[DD-RSH-CAM+SOC] Cs2Au2Te5Se [C2]: computed energy band gap = 1.4 eV
[GLLB-SC] orthorhombic AgNCO [No. 63]: computed energy band gap = 3.5 eV; vs observed: optical gap = 4.0 eV (optical)
[HSE06] Ba2Cu2STe2 [C2/m]: computed energy band gap = 1.7 eV
[r²SCAN+SOC] theta-TaN [P-6m2], -0.75% biaxial strain in the (10-10) plane: computed energy band gap = 0.0 eV; vs observed: unstrained TaN (ε, hexagonal B35): band gap = 0 eV (a metal, no gap)
[OFR2] trigonal ZrGe₂O₆ [No. 162]: computed energy band gap = 3.6 eV
[MVS] orthorhombic iodine bromide [No. 63], on the lattice of ICl: computed energy band gap = 2.1 eV
[DD-RSH-CAM] SrTaNO2 [I4cm]: computed energy band gap = 3.6 eV; vs observed: SrTaNO2 (alloy, I4/mcm): band gap = 2.16 eV (diffuse reflectance)
[r2SCAN] hexagonal FeGe [P6/mmm], +1.5% biaxial strain in the (10-10) plane: computed energy band gap = 0.0 eV; vs observed: unstrained FeGe (hexagonal kagome (CoSn type), P6/mmm): band gap = 0 eV (metallic, no gap)